Calculated properties

Within DFT (r2SCAN), AuCuK2F6 [I4/mmm] is found to have a ρ_calc of 4.940 g/cc, an average nearest-neighbour interatomic distance of 2.180 angstrom, a lattice parameter along the a axis of 5.843 angstrom, a cell parameter along the c axis of 8.915 angstrom and an avg. 1NN shell distance (F site) of 2.031 angstrom.
SnAl2ZnN4 [I-42m] was studied in PET-MAD-S 1.6 (machine-learned potential) (remark: without LO-TO splitting), where its ω_max(Γ) equals 694 cm⁻¹.
Al5Ga2P7 [R3m] (uniaxial strain ∥ [11-20]: -2%) was studied in SevenNet-l3i5+D3(BJ) (machine-learned potential), where its average volume per atom equals 20 A^3/atom.
Within rev-vdW-DF2, Sb2STe2 [P2/m] (uniaxial strain ∥ [010]: +2%) is found to have a calculated bandgap of 0.0 eV.
MnGaLi2Se4 [P2/m] (spins antiparallel between neighbouring (100) planes) was studied in N12 (remark: doubtful: it includes the strain energy of another functional's geometry), where its energy relative to the FM-initialized state equals 98.37 meV per Mn atom.
Within MS-B86bl, TiMo2Cu [P4mm] is found to have a near-Fermi-level density of states (DOS, window half-width ≈ 0.2 eV) of 0.901 states/eV per atom and an average band velocity magnitude at EF of 2.535 10⁵ m/s.
Within DFT (r2SCAN), Al2GaAu2 [Cmc2_1] is found to have a lowest zone-center optical phonon frequency (negative if imaginary) of -33.10 cm⁻¹.
BeSiAs2 [Amm2] was studied in revTPSS, where its calculated bandgap equals 0.0 eV.
Ag2ZnSnSe2Te2 [C2] was studied in PET-OMat-S (machine-learned potential), where its bulk modulus K equals 41 GPa.
Pt2SnHfS8 [P2/m] (under biaxial strain of +2% in the (001) plane) was studied in r2SCAN+rVV10, where its average volume per atom equals 21 A^3/atom.
Within PET-OMat-S (machine-learned potential), Mo3W2N5 [P-6m2] is found to have an average volume per atom of 10 A^3/atom.
SnCe [P6_3/mmc] was studied in DFT (r2SCAN), where its average volume per atom equals 33 A^3/atom.
TiWN [P4/nmm] was studied in DFT-PBEsol, where its lowest zone-center optical phonon frequency (negative if imaginary) equals 131.2 cm⁻¹.
HfReSe3Te [P3m1] was studied in rVV10, where its lowest zone-center optical phonon frequency (negative if imaginary) equals 23.58 cm⁻¹.
Ge5Si10C [P3m1] (under biaxial strain of +1% in the (0001) plane) was studied in DFT (r2SCAN), where its relative change in the (0001) interplanar spacing equals -0.272 %.
VSi2C3 [Cm] was studied in MN15-L, where its net spin moment equals 0.2 μ_B/atom.
ZnBa2O2Cl2 [C2/m] was studied in SevenNet-l3i5 (machine-learned potential), where its bulk modulus K equals 34 GPa.
Within LDA+SOC, O [P4_2/mnm] (at a pressure of 6 GPa) is found to have a net spin moment of 1.0 μ_B/atom.
ZnNi3La2Sb4 [P-4m2] (uniaxial strain ∥ [110]: -0.5%) was studied in AM05 (remark: doubtful: the average over energy may be far from the value at the Fermi level itself, and can even change the other way), where its near-Fermi-level density of states (DOS, window half-width ≈ 0.2 eV) equals 0.400 states/eV per atom.
YMg2AsO6 [R3] was studied in SevenNet-l3i5 (machine-learned potential), where its modulus of rigidity (Hill average) equals 74.55 GPa, its VRH Young's modulus equals 192.0 GPa, its second-order elastic constant C11 equals 264.6 GPa, its second-order elastic constant C12 equals 117.2 GPa, its second-order elastic constant C13 equals 89.39 GPa and its second-order elastic constant C33 equals 241.0 GPa.
Cd3Mg2S5 [I-4m2] (using the Mg2Cd3Se5 cell parameters) was studied in BLYP, where its calculated direct band gap equals 1.279 eV.
Within DFT-PBEsol, HfZrTi2Si8 [Pm] is found to have an average volume per atom of 15 A^3/atom.
When Ni2Lu (F-43m) is measured, the Debye temperature is 278 K (polycrystal, calorimetric, Cp/T against T² below 4 K). Within DFT (r2SCAN), Ni2Lu Laves phase [Fd-3m] is found to have a VRH Poisson's ratio of 0.318, a polycrystalline P-wave velocity of 4.435 km s⁻¹, an aggregate shear-wave velocity VS of 2.292 km s⁻¹ and a Debye temperature ΘD from the average sound velocity of 314.7 K.
In experiments on Cr3C2 (Pnma), the volume is 8.98 Å³/atom (diffraction). Within DFT-PBEsol, Cr3C2 [Cmcm] is found to have an average volume per atom of 9 A^3/atom.
K5H4Br [R-3m] was studied in DFT-PBEsol, where its formation energy from the elements equals -0.5 eV/atom.
Within HSE03, PdTiSi [Pnma] is found to have an average volume per atom of 15 A^3/atom.
MoW2ZrSe3S5 [Pm] (+1% strain along [100], no Poisson relaxation) was studied in optB88-vdW, where its calculated bandgap equals 0.0 eV.
Ca3TeO6 [R-3] was studied in hybrid DFT (HSE06), where its formation energy from the elements equals -2.5 eV/atom.
CoV3 [Pm-3n] (under biaxial strain of +2% in the (110) plane) was studied in PET-OMat-S (machine-learned potential), where its strain energy Es equals 10.28 meV atom⁻¹ and its avg. in-plane stress (+ = tension) equals 6.510 GPa.
GaCoSrO6 [P312] was studied in OFR2, where its net spin moment equals 0.4 μ_B/atom.
Sn3Ni3Cu [Cm] was studied in DFT (r2SCAN), where its ρ_calc equals 8.500 g/cc, its average nearest-neighbour interatomic distance equals 2.517 angstrom, its lattice parameter along the a axis equals 11.94 angstrom, its lattice constant b equals 4.000 angstrom, its cell parameter along the c axis equals 5.122 angstrom and its lattice angle β of the conventional cell equals 107.9 °.
Within DFT (r2SCAN), Al3Ru4Ti [Fmmm] is found to have an average volume per atom of 14 A^3/atom.